First-principles data

formula & space group & system & functional & remark & result & experiment \\
\hline
In4As3Sb & Pmm2, no. 25 & - & DFT-PBEsol & - & shear modulus (Hill average) 24.06 GPa; Young's modulus (Hill average) 62.45 GPa; Poisson's ratio (Hill average) 0.298; Vickers hardness (empirical estimate) 3.633 GPa; longitudinal speed of sound in a polycrystal 3.858 km/s; transverse speed of sound in a polycrystal 2.070 km/s & - \\
LiGeTaO5 & C2/c, no. 15 & +1.2% [010] uniaxial strain & DFT-PBE & - & computed band gap 3.8 eV & - \\
LiAuGa2 & Fm-3m, no. 225 & - & DFT-r2SCAN & - & volume 16 Å³ per atom & - \\
ZnTeO4 & P2/c, no. 13 & - & CHGNet 0.3.0 (machine-learned potential) & - & lowest optical phonon at the zone centre (negative if imaginary) 82.78 cm⁻¹ & - \\
CuAu-I ordered InGaAs2 & P-4m2 & +3% uniaxial strain along [110] & DFT-PBE & - & lattice constant a 4.260 Å; lattice constant c 5.938 Å; density 5.157 g/cm³; mean distance to the nearest neighbour 2.567 Å; shortest distance from In to its first shell of neighbours 2.658 Å; longest distance from In to its first shell of neighbours 2.658 Å & - \\
Co & Fm-3m & - & DFT-PBE & - & density of states within about 0.2 eV of the Fermi level 1.191 states/eV per atom; mean Fermi velocity 3.676 10⁵ m/s; spin polarisation near the Fermi level -74.49 %; shear modulus (Hill average) 99.89 GPa; Young's modulus (Hill average) 258.7 GPa; elastic constant C11 287.9 GPa & Young's modulus 199.7 GPa (β (fcc), 298 K), C11 225 GPa (298 K); Co (ε, hcp, P63/mmc): shear modulus 77.3 GPa \\
Ta2VN3 & P-62m, no. 189 & - & MS2 & - & density of states within about 0.2 eV of the Fermi level 0.172 states/eV per atom & - \\
Pd4Au3Ag2Sn3 & P-3m1, no. 164 & under biaxial strain of -2.4% in the (11-20) plane & DFT-r2SCAN & - & density of states within about 0.4 eV of the Fermi level 0.366 states/eV per atom; energy relative to the unstrained cell 10.08 meV/atom; mean in-plane stress, positive in tension -4.133 GPa & - \\
La2FeAlO6 & Fm-3m, no. 225 & at 12 GPa & DFT-PBEsol & doubtful: the cells may be in different spin or electronic states, so their differences needn't come from the stated change & magnetic moment 0.1 μB per atom & - \\
Sn4Ge9Si3 & Cm, no. 8 & under biaxial strain of -1% in the (100) plane & GFN1-xTB (tight binding) & - & volume 25 Å³ per atom & - \\
NaLaIrO4 & I4mm, no. 107 & - & BLYP & doubtful: it includes the strain energy of another functional's geometry & formation energy -2.0 eV per atom & - \\
HfZrSi2O8 & I-4m2, no. 119 & -2.4% [100] uniaxial strain & HSE06@PBE & - & computed smallest direct gap 7.528 eV & - \\
ZrTa3C4 & C2/m, no. 12 & (001) in-plane biaxial strain of +1%, no out-of-plane cell relaxation & DFT-r2SCAN & - & mean distance to the nearest neighbour 2.247 Å; shortest distance from C to its first shell of neighbours 2.224 Å; longest distance from C to its first shell of neighbours 2.324 Å & - \\
calcium trisulfide (CaS3) & Pmm2, no. 25 & at 2 GPa & optB86b-vdW & doubtful & density of states within about 0.2 eV of the Fermi level 0.160 states/eV per atom & - \\
Mg2ZrTiO6 & I4mm, no. 107 & - & SevenNet-l3i5 (machine-learned potential) & - & lowest optical phonon at the zone centre (negative if imaginary) -141.4 cm⁻¹ & - \\
osbornite (titanium nitride) & - & under biaxial strain of -3% in the (001) plane & DFT (LDA) & - & volume 9 Å³ per atom & unstrained TiN (Fm-3m): volume 9.51 Å³/atom (diffraction) \\